Task: estimate the MACE-MPA-0 (machine-learned potential) result for Nb4TiN5 in I4/mmm.
Answer: c44 71.77 GPa, VRH Poisson's ratio 0.332, longitudinal acoustic velocity (polycrystalline average) 7.493 km/s, vt (polycrystal) 3.760 km/s and Debye characteristic temperature from elastic data 569.9 K

Q: What does PBE0@PBE give for rorisite (CaFCl) in P4/nmm (+1.2% biaxial strain in the (100) plane)?
A: The calculated bandgap energy is 8.20 eV.

Task: estimate the rSCAN result for In4As3P in P-43m.
Answer: calculated bandgap energy 0.31 eV

Task: estimate the vdW-DF-cx result for gamma-Si3N4 in Fd-3m.
Answer: calculated direct band gap 3.264 eV
In the lab, it shows a band gap of 4.8 eV (c (cubic)).

Q: What does PBE+U give for EuGaBi4 in Pnma?
A: The unit-cell parameter a is 10.29 Å, the b-axis length is 4.572 Å and the c-axis length is 17.08 Å.

Task: estimate the PBEsol result for BaSrTiNbO6 in F-43m.
Answer: heat of formation -3.13 eV per atom

Task: estimate the PBEsol result for RuCo3 in P-6m2 (under 20 GPa).
Answer: net spin moment 0.00 μB/atom

Q: What does PW91 give for Ga6NP5 in C222 (+2.4% biaxial strain in the (001) plane, other dimensions held)?
A: The orientationally averaged effective hole mass (harmonic average) is 0.160 m0.

Q: What does PET-OMat-S (machine-learned potential) give for WMoS4 in P-3m1 (remark: doubtful: it includes the strain energy of another functional's geometry)?
A: The heat of formation is -0.84 eV per atom.

Q: What does HSE06+D3(BJ) give for Rb6BiAs in P4/mmm?
A: The calculated direct band gap is 0.551 eV.

Q: What does WC give for YInAlN3 in P3m1 (-1% biaxial strain in the (0001) plane)?
A: The orientationally averaged effective hole mass (harmonic average) is 0.712 m0.

Q: What does PET-OMat-S (machine-learned potential) give for Co2Ti2SiGe in P-6m2?
A: The cell volume per atom is 13.8 Å^3/atom.

Q: What does PBE+D3 give for perovskite KZnF3 (-1% [001] uniaxial strain)?
A: The cell volume per atom is 14.0 Å^3/atom.
As measured, unstrained KZnF3 (Pm-3m) has a volume of 13.29 Å³/atom (diffraction).

Q: What does MACE-MPA-0 (machine-learned potential) give for Ge2C in P3m1?
A: The heat of formation is 0.47 eV per atom.

Task: estimate the PET-OMat-S (machine-learned potential) result for Hf6MoGa2 in P-62m.
Answer: c44 66.43 GPa, VRH Poisson's ratio 0.382, longitudinal acoustic velocity (polycrystalline average) 3.538 km/s, vt (polycrystal) 1.545 km/s and Debye characteristic temperature from elastic data 190.6 K

Q: What does PBEsol give for a two-dimensional crystal of TiSTe?
A: The calculated bandgap energy is 0.00 eV.